DFT results

According to DFT-LDA, BaCu2GeS4 in P3121, No. 152 has a computed bandgap energy of 1.13 eV. In experiments on it, the band gap is 2.49 eV (UV-vis diffuse reflectance).

At the HSEsol level, ordered Ba0.6Sr0.4TiO3 in C2/m, No. 12 shows a computed bandgap energy of 3.29 eV. In the lab, Ba0.6Sr0.4TiO3 (alloy, Pm-3m) shows an optical gap of 3.1 eV (ceramic, UV-vis absorption).

At the r2SCAN0 level, Tl2O in R-3m, No. 166 shows a computed bandgap energy of 1.94 eV.

According to r2SCAN0, Na2CdGe2Se6 in Cc has a computed bandgap energy of 3.46 eV.